Simulation summary

ilmenite-type NiMnO3 was studied in PBE, where its bulk modulus equals 191 GPa.
Within r2SCAN+rVV10, Cu4WSe5 (I-4) is found to have a bulk modulus of 12 GPa.
Within PBE, Hf2Ni7 (#12) is found to have a bulk modulus of 188 GPa.
Cu3Tc4O12 (#204) (non-spin-polarized) was studied in r²SCAN, where its bulk modulus equals 254 GPa.
Within PBE, HoAl4 (#74) is found to have a bulk modulus of 77 GPa.
LaRh3Ga2 (#191) was studied in r²SCAN, where its bulk modulus equals 153 GPa.
Within r²SCAN, FePS (#14) is found to have a bulk modulus of 162 GPa.
Within r²SCAN, LaNi2Be3 (P6/mmm) is found to have a bulk modulus of 110 GPa.
Cs2HgRhF6 (#225) was studied in r²SCAN, where its bulk modulus equals 35 GPa.
Y2Ni2Ir2P3 (#119) was studied in r²SCAN, where its bulk modulus equals 172 GPa.
Zr2O3Te (P4/nmm) was studied in r2SCAN+rVV10, where its bulk modulus equals 83 GPa.
Within r2SCAN+rVV10, infinite-layer CaCuO2 is found to have a bulk modulus of 142 GPa. In experiments on it, the bulk modulus is 96 GPa.
Na2B2S5 (C2/c) was studied in PBE, where its bulk modulus equals 10 GPa.
VH2P3O10 (P21/c) was studied in r2SCAN+U, where its bulk modulus equals 33 GPa.
Within r²SCAN, Re2Ni2OsIr (#11) is found to have a bulk modulus of 336 GPa.
LuIn (P4/mmm) was studied in r²SCAN, where its bulk modulus equals 66 GPa.